1. CuMn5S8 (I-4m2), Al substituting for Mn (4-fold site), 1 in 10: HISS total magnetization of the cell 18 μB, largest atomic spin magnetic moment 4.148 μB
2. HfNb2VC4 (I4/mmm): optPBE-vdW calculated energy gap 0.00 eV
3. CaRhGeSi2 (I4mm): LAK density of states N(E) averaged over approximately E_F ± 0.4 eV 0.350 states/eV per atom
4. AlAg₂ (C2/c, no. 15), (001)-oriented surface, 11.5 Å thick film: r2SCAN+SOC electron work function 4.66 eV
5. MoCaBa₂O₆ (C2/m, no. 12): SevenNet-l3i5 (machine-learned potential) V/N 15.4 A^3/atom [experiment: MoCaBa2O6 (Fm-3m): volume = 14.71 Å³/atom (diffraction)]
6. B₆N₃P₂As (P3m1, no. 156), neutral nitrogen-site vacancy (site 2 of 3), 48-atom cell, μ_i = μ_i(pure element): SevenNet-0 (machine-learned potential) (remark: doubtful: the cell, or its vacuum, may be too small for this result) E_form 3.06 eV
7. PuSrO₄ (R3̄m, no. 166), neutral plutonium antisite on the strontium site, supercell of 24 atoms: N12 (remark: doubtful) density of states N(E) averaged over approximately E_F ± 0.4 eV 0.716 states/eV per atom, degree of spin polarisation around E_F 100 %
8. HfLaBa₂O₆ (C2/m, no. 12): r2SCAN density of states N(E) averaged over approximately E_F ± 0.4 eV 0.874 states/eV per atom
9. HfSi₂ (P6₂22, no. 180), (112̄0)-oriented surface, 10.6 Å thick film: MS-B86bl density of states N(E) averaged over approximately E_F ± 0.2 eV 0.480 states/eV per atom
10. BiSbGa₂O₆ (Cm, no. 8): r2SCAN formation energy per atom -1.70 eV per atom
11. TiHfSr₂O₆ (C2/m, no. 12), indium-for-titanium substitution, 1 of 4 replaced: r2SCAN+D3(BJ)-ATM substitution energy 7.46 eV
12. IrCrTi₂ (P4/mmm, no. 123): r2SCAN density of states N(E) averaged over approximately E_F ± 0.4 eV 0.798 states/eV per atom
13. CuAuF₆ (P2₁/c, no. 14): HSE06 calculated energy gap 0.34 eV
14. Cu₂BaP₂ (I4/mmm, no. 139), (101)-oriented surface, 11.3 Å thick film: r2SCAN mean NN distance 2.481 angstrom, z_max − z_min of the slab's atomic positions 10.21 angstrom, shortest interatomic contact 2.191 angstrom
15. Cd₂Mg₂KAs₃ (R3̄m, no. 166), neutral arsenic-site vacancy (4-fold site), supercell of 32 atoms: HSEsol calculated largest energy gap near the Fermi level 0.321 eV, calculated highest occupied to lowest unoccupied eigenvalue gap 0.000 eV
16. MgSnSi2O6 (C2/c), (001) surface, 5.1 Å film: HSE06 calculated energy gap 5.48 eV
17. 2H-SnS₂, silver-for-tin substitution, 1 of 9 replaced: r2SCAN+rVV10 substitution energy 3.01 eV
18. SrGeN₂ (P2₁/c, no. 14), (001)-oriented surface, 7.9 Å thick film: r2SCAN calculated energy gap 1.68 eV
19. Ni3AuInBi (P3m1), (11-20) surface, 8.8 Å film: PBEsol electron work function 4.47 eV
20. Zn₂PdBa (Cmcm, no. 63): PBEsol formation energy per atom -0.42 eV per atom
21. VInO₄-I, phosphorus-for-oxygen substitution (site 1 of 5), 1 of 32 replaced: B3PW91 calculated largest energy gap near the Fermi level 2.056 eV, calculated highest occupied to lowest unoccupied eigenvalue gap 1.769 eV, total magnetization of the cell 1 μB, largest atomic spin magnetic moment 0.317 μB
22. Y₂CN₂O₂ (P3̄m1, no. 164), (112̄0)-oriented surface, 5.5 Å thick film: MACE-MPA-0 (machine-learned potential) E_surf 1.03 J/m^2
23. Y8Zn2In (C2/m), (110) surface, 14.4 Å film: r2SCAN+rVV10 (remark: doubtful: it includes the strain energy of another functional's geometry) E_surf 1.23 J/m^2
24. Al₂AuSc₃, thin (110)-oriented layer, approx. thickness 10 Å, In instead of the outermost Al: HSE06 calculated energy gap 0.00 eV
25. RhCoZnGa (F-43m), neutral Ga vacancy, 32-atom cell: r2SCAN mean outward displacement of first-shell atoms from the defect site -0.002 angstrom, maximum host-atom displacement Δr_max 0.048 angstrom
26. SnC₃Si₁₂ (Fmm2, no. 42): r2SCAN formation energy per atom 0.27 eV per atom
27. HfZr2TiO8 (Imm2), (010) surface, 10.1 Å film: SevenNet-0 (machine-learned potential) (remark: doubtful: a label or description may not fit the structure that was computed) E_surf 0.88 J/m^2
28. Hf₆BGe₂ (P31m, no. 157), neutral hafnium-site vacancy (14-fold site), supercell of 27 atoms: r2SCAN density of states N(E) averaged over approximately E_F ± 0.4 eV 0.658 states/eV per atom
29. GaZn₃La₄ (R3̄m, no. 166): r2SCAN elastic stiffness constant C33 97.40 GPa, elastic stiffness constant C44 22.93 GPa, Poisson's ratio (Voigt–Reuss–Hill average) 0.275, polycrystalline P-wave velocity 3.648 km/s, polycrystalline shear wave velocity 2.031 km/s, Debye temperature from elastic constants 225.8 K
30. Pd₂Co (C2/m, no. 12), (100)-oriented surface, 14.5 Å thick film: PET-OMat-S (machine-learned potential) E_surf 1.85 J/m^2
31. RhCa₃Sr (P1̄, no. 2), neutral rhodium-site vacancy, 30-atom cell, μ_i = μ_i(pure element): PBEsol E_form 1.23 eV
32. Ta₄HfC₅ (I4/m, no. 87): PBEsol density of states N(E) averaged over approximately E_F ± 0.2 eV 0.287 states/eV per atom, G_H 230.7 GPa, E_Hill 560.0 GPa, elastic stiffness constant C11 699.7 GPa, elastic stiffness constant C12 168.3 GPa, elastic stiffness constant C13 112.2 GPa [experiment: Ta0.8Hf0.2C (alloy, Fm-3m): Young's modulus = 484 GPa (nanoindentation)]